First-principles data

1. monoclinic SnCaF4 (space group P2_1, no. 4): HSEsol calculated band gap E_g 4.83 eV
2. WZ InP: GGA-PBEsol calculated band gap E_g 0.66 eV; vs observed: InP (P63mc): band gap 1.42 eV (nanostructure, 300 K, photoluminescence)
3. cubic perovskite FeSrO3 (space group Pm-3m, no. 221), ferromagnetic: PW91 calculated band gap E_g 0.00 eV; vs observed: FeSrO3 (Pm-3m): band gap 0.0 eV (film, ellipsometry)
4. monoclinic Al3GaAs4 (space group P2/m, no. 10), (100) biaxial strain, ε = +2%: GGA-PBE calculated band gap E_g 0.00 eV; vs observed: unstrained Ga0.25Al0.75As (alloy, F-43m): band gap 2.0 eV (300 K, indirect, Schottky barrier photoresponse)
5. rhombohedral GaInO3 (space group R32, no. 155): GGA-PBEsol calculated band gap E_g 1.30 eV; vs observed: GaInO3 (β-Ga2O3 type, C2/m): band gap 3.3 eV (approximate)
6. tetragonal Na4BN2Cl (space group P4/mmm, no. 123): HSEsol calculated band gap E_g 2.05 eV
7. cubic Laves phase Cr2Zr: GGA-PBE calculated band gap E_g 0.00 eV
8. trigonal ZrSSe (space group P3m1, no. 156): HSE06 hybrid DFT calculated band gap E_g 1.07 eV; vs observed: ZrSSe (P-3m1): band gap 1.46 eV (single crystal, n-type, approximate)
9. ZrSnS2Se2 (space group C2): GW (G₀W₀@PBE) calculated band gap E_g 2.15 eV
10. rhombohedral Al5NP2As2 (space group R3m, no. 160): HSE03 calculated band gap E_g 0.55 eV
11. stannite SnZnCu2S4, (001) biaxial strain, ε = +1.6%: GGA-PBE calculated band gap E_g 0.00 eV
12. Al3P2As (space group P3m1): GW (G₀W₀@LDA) calculated band gap E_g 1.84 eV
13. GeSi2O6 (space group C222), -1% biaxial strain in the (001) plane: HSE06@PBE calculated band gap E_g 6.57 eV
14. Zn2SiO4 (space group I-42d), +1.2% uniaxial strain along [001]: GGA-PBEsol calculated band gap E_g 2.71 eV; vs observed: unstrained Zn2SiO4 (willemite, R-3): band gap 5.4 eV
15. SnSSe, sheet: DFT-LDA calculated band gap E_g 0.82 eV
16. tetragonal SiGe (space group I-4m2, no. 119), uniaxial strain ∥ [110]: +3%, transverse dimensions constant: GFN1-xTB (tight binding) calculated band gap E_g 0.24 eV; vs observed: Si0.5Ge0.5 (alloy, amorphous): optical gap 1.43 eV (film, hydrogenated a-Si,Ge:H, about 50 at.% Ge, magnetron sputtered, Tauc plot)
17. Ga7InP8 (space group P3m1): HSE06@PBE calculated band gap E_g 1.70 eV
18. trigonal GeBi3SbTe7 (space group P3m1, no. 156): PBE0@PBE (remark: doubtful: the step to a band edge, which was taken from another method's bands, may not hold here) calculated band gap E_g 1.01 eV
19. hexagonal Co3Ti3GeSi2 (space group P-62m, no. 189): AM05 calculated band gap E_g 0.00 eV
20. B1 RbCl: PBEsol+D3 calculated band gap E_g 5.00 eV; vs observed: band gap 8.2 eV (rocksalt, 80 K, direct, Γ15(3/2)-Γ1 interband threshold, optical absorption)
21. trigonal MoW3S2Se6 (space group P3m1, no. 156): HSE06@PBE calculated band gap E_g 0.97 eV
22. rhombohedral AlLaO3, (0001) biaxial strain, ε = +3%: HSE06@PBE calculated band gap E_g 6.08 eV; vs observed: unstrained AlLaO3 (R-3c): band gap 5.6 eV (single crystal, optical measurement)
23. tetragonal ZnSn2MgO4 (space group P4/nmm, no. 129): DFT-LDA calculated band gap E_g 1.34 eV
24. rhombohedral SnPbCTe (space group R3m, no. 160): rVV10 calculated band gap E_g 0.00 eV